Task: estimate the r²SCAN+U+rVV10 result for KPb2CrBr8 (P2/m).
Answer: computed band gap 1.6 eV

Task: estimate the HSE06 result for NaScP2S6 (Fdd2).
Answer: computed band gap 3.8 eV

Task: estimate the HSE06 result for BaVO3 (barium vanadium oxide) (Pm-3m).
Answer: computed band gap 0.1 eV

Q: What does HSE06 give for Cs2LiAgF6 (cesium lithium silver fluoride) (P-3m1)?
A: The computed band gap is 3.0 eV.

Task: estimate the HSE06 result for Tl4CaU3O12 (Im-3m).
Answer: computed band gap 3.1 eV

Task: estimate the HSE06 result for Zn3MnS4 (zinc manganese sulfide) (Pmn21).
Answer: computed band gap 3.4 eV

Q: What does HSE06 give for Ba2CoUO6 (barium cobalt uranium oxide) (Fm-3m)?
A: The computed band gap is 3.0 eV.

Task: estimate the HSE06 result for rhombohedral Zn3B7O13Cl boracite.
Answer: computed band gap 6.7 eV

Task: estimate the HSE06 result for KCuF5 (potassium copper fluoride) (Immm).
Answer: computed band gap 2.6 eV

Task: estimate the r2SCAN result for Ba3Rh2Sn2 intermetallic (Pbcm).
Answer: computed band gap 0.0 eV

When NbN (Fm-3m) is measured, the band gap is 0 eV (a metal, no gap).
Q: What does HSE06 give for NbN (I41md)?
A: The computed band gap is 0.8 eV.

Q: What does r2SCAN give for Na3LiCe2S6 (C2/m)?
A: The computed band gap is 1.5 eV.

Q: What does r²SCAN+rVV10 give for CsLiPtCl6 (cesium lithium platinum chloride) (P312)?
A: The computed band gap is 2.4 eV.

Task: estimate the HSE06 result for Fr2Zn2S3 (C2/m).
Answer: computed band gap 2.8 eV

Task: estimate the HSE06 result for ZnAlPSe (R3m).
Answer: computed band gap 2.9 eV

Task: estimate the HSE06 result for RbMgIn2Cl5 (rubidium magnesium indium chloride) (Immm).
Answer: computed band gap 3.9 eV

Task: estimate the HSE06 result for K2WBr6 (potassium tungsten bromide) (I4/m).
Answer: computed band gap 1.3 eV

Q: What does HSE06 give for MgCo2Mn2O8 (Imm2)?
A: The computed band gap is 3.2 eV.

Task: estimate the r²SCAN+rVV10 result for CsGaI4 (cesium gallium iodide) (I-4).
Answer: computed band gap 3.0 eV

Q: What does HSE06 give for GdHCl2 (P63/mmc)?
A: The computed band gap is 5.3 eV.

Q: What does GW (G0W0@r²SCAN) give for ScCrO3 (scandium chromium oxide) (Pnma)?
A: The computed band gap is 3.6 eV.

Q: What does HSE06 give for CsAg2BiCl6 (cesium silver bismuth chloride) (R3)?
A: The computed band gap is 3.8 eV.

Task: estimate the r2SCAN result for La2PtCu4Ge3 (lanthanum platinum copper germanide) (P-4m2).
Answer: computed band gap 0.0 eV

Task: estimate the HSE06 result for Li2MgSbS4 (Imma).
Answer: computed band gap 0.0 eV